Computed values

DFT-LDA predicts that rhombohedral Sb2Se3 (space group R-3m) has a C44 of 40.76 GPa. DFT (PBE) predicts that TiO2 (space group P3121) (+1% uniaxial strain along [11-20], other dimensions held) has an electron effective mass m* of 1.19 m₀. Experimentally, unstrained TiO2 (anatase, I41/amd) has an electron mass of 1 m_e (single crystal). DFT (PBEsol) predicts that hafnium(IV) carbide (space group P3m1) (remark: doubtful: it includes the strain energy of another functional's geometry) has a formation energy from the elements of 0.06 eV per atom. In the lab, HfC (Fm-3m) shows a formation enthalpy of -230.1 kJ/mol (298 K). DFT-LDA gives Sn5Ge3 (space group P-43m) an empirically estimated Vickers hardness of 5.043 GPa, a polycrystalline longitudinal elastic wave velocity vl of 4.064 km s⁻¹, a S-wave velocity of the polycrystalline material of 2.385 km s⁻¹ and a θD from the mean sound velocity of 257.1 K. DFT-LDA gives layered Li2MnO3 (space group C2/m) (+3% biaxial strain in the (001) plane) a cell volume per atom of 8.1 Å3/atom. As measured, unstrained Li2MnO3 (C2/m) has a volume of 8.32 Å³/atom (diffraction). DFT (PBEsol) predicts that Hf3N2S3 (space group P-62m) has a formation energy from the elements of -0.80 eV per atom. DFT (PBEsol) gives Sr2HfZrO6 (space group P4/mmm) (at 10 GPa) a cell volume per atom of 13.2 Å3/atom. PBE+D3(BJ) gives B4N3As (space group P-6m2) a cell volume per atom of 11.4 Å3/atom. GW (G0W0@LDA) gives 3C-carborundum (space group F-43m) (-2% biaxial strain in the (111) plane) a theoretical direct band gap of 5.570 eV. As measured, unstrained SiC (3C, F-43m) has a smallest direct gap of 6.0 eV (298 K). GW (G0W0@PBE) predicts that BaTiO3 (space group Amm2) (+3% biaxial strain in the (001) plane) has a theoretical direct band gap of 3.834 eV. In experiments on unstrained BaTiO3 (tetragonal, P4mm), the smallest direct gap is 3.13 eV (single crystal, 298 K, from k^2 extrapolation, optical absorption edge). revPBE gives CdAgCu2 (space group P4/mmm) (remark: doubtful: it includes the strain energy of another functional's geometry) a formation energy from the elements of 0.09 eV per atom. revTPSS predicts that Hf2S2SeTe (space group Cm) has a density of electronic states g(E) within roughly 0.4 eV on either side of the Fermi level of 0.173 states/eV per atom. DFT (PBE) gives In4N3As (space group Amm2) (-1% biaxial strain in the (010) plane) a longest As bond length in the first coordination shell of 2.530 angstrom and an out-of-plane strain ε⊥ for the (010) orientation of 0.857 %. DFT (PBEsol) predicts that CaAuAs (space group P63/mmc) has a Hill-averaged shear modulus GH of 33.43 GPa, a VRH Young's modulus of 86.43 GPa, a C11 of 164.8 GPa, a C12 of 90.73 GPa, a C13 of 28.00 GPa and a C33 of 77.59 GPa. PET-OMat-S (machine-learned potential) predicts that Tl2BiSbS4 (space group C2/m) has a formation energy from the elements of -0.37 eV per atom. DFT (PBE) predicts that Mg2SnSiO6 (space group R3) has an electron effective mass m* of 0.35 m₀.